Computed values

| crystal | symmetry | case | functional | result | experiment |
|---|---|---|---|---|---|
| GaN | No. 194 | - | GGA-PBE | lowest optical phonon at the zone centre (negative if imaginary) -48.82 cm⁻¹; mean electronic relative permittivity 9.447; long-wavelength refractive index (mean over directions) 3.074 | GaN (P63mc): electronic permittivity = 5.35; GaN (wurtzite, P63mc): refractive index = 2.4 (at 555 nm, 300 K) |
| TiO2(B) | No. 12 | - | GGA-PBE | shortest distance from O to its first shell of neighbours 1.777 Å; longest distance from O to its first shell of neighbours 2.161 Å | - |
| AlAsO4 | No. 152 | (0001) in-plane biaxial strain of +4.5%, no out-of-plane cell relaxation | PBE0@PBE | calculated band gap 6.62 eV | - |
| half-Heusler HfPdSn | No. 216 | - | r²SCAN | volume 21.1 Å³ per atom | volume = 20.83 Å³/atom (diffraction) |
| KBiSn2O6 | P4/mmm | - | GGA-PBEsol | density 7.294 g/cm³; mean distance to the nearest neighbour 2.176 Å; lattice constant a 4.045 Å; lattice constant c 8.090 Å; mean distance from the Sn site to its 6 nearest neighbours 2.036 Å | - |
| luzonite Ga3AlAs4 | P-43m | - | HSE | calculated smallest direct gap 1.690 eV | Ga0.75Al0.25As (alloy, F-43m): band gap = 1.81 eV (film, 300 K, direct, reflectivity) |
| AuGaSeTe | No. 99 | - | SCAN | density of states within about 0.2 eV of the Fermi level 0.428 states/eV per atom; mean Fermi velocity 7.200 10⁵ m/s | - |
| InGaAlSb3 | No. 44 | ε_[001] = -0.5%, uniaxial | GGA-PBEsol | longest distance from Ga to its first shell of neighbours 2.673 Å; mean transverse strain 0.169 % | - |
| CaGaSnH | P3m1 | - | GGA-PBE | formation energy -0.37 eV per atom | - |
| PdCoSi4 | No. 166 | at 1.5 gigapascals | PET-OMat-S (machine-learned potential) | volume 14.3 Å³ per atom | - |
| zinc-blende GaAs | - | +1.5% (110) biaxial strain | GGA-PBE | energy relative to the unstrained cell 4.053 meV/atom; mean in-plane stress, positive in tension 1.886 GPa | - |
| Na4BaCS | No. 187 | in the Na4SrCS lattice | GGA-PBEsol | density of states within about 0.2 eV of the Fermi level 0.456 states/eV per atom | - |